First-principles data

Compound; Symmetry; System; Method; Remark; Calculated band gap Eg [eV]; experiment
rhombohedral GaAlO3; R-3; -; DFT (PBEsol); -; 4.03; GaAlO3 (alloy, R-3c): band gap 6.45 eV (film, XPS energy-loss onset)
alpha-GeSe; -; 2D sheet, 4 layers thick; DFT-LDA; -; 0.85; GeSe (Pnma): band gap 1.26 eV (nanostructure, 4 layers, diffuse reflectance)
monoclinic Sn2TeSe3; C2/m; -; r²SCAN+D3(BJ); -; 0.00; -
hexagonal TiO2; P63/mmc; -; GW (G0W0 from PBEsol); -; 5.68; TiO2 (TiO2(B)): band gap 3.0 eV (n-type)
α-PbO2-type GeO2; -; (100) surface, film 8.6 angstroms in thickness; DFT (r2SCAN); doubtful; 2.44; bulk GeO2 (rutile, P42/mnm): band gap 4.68 eV
triclinic Pd3Pt5Se8; P1; -; hybrid DFT (HSE06); -; 0.66; -
monoclinic AlGa5As6; Cm; (010) surface, film 6.1 angstroms in thickness; DFT-LDA; -; 0.34; -
monoclinic Sn4Se5S3; Cm; 2D sheet, 2 layers thick; HSE06@PBE; -; 1.46; -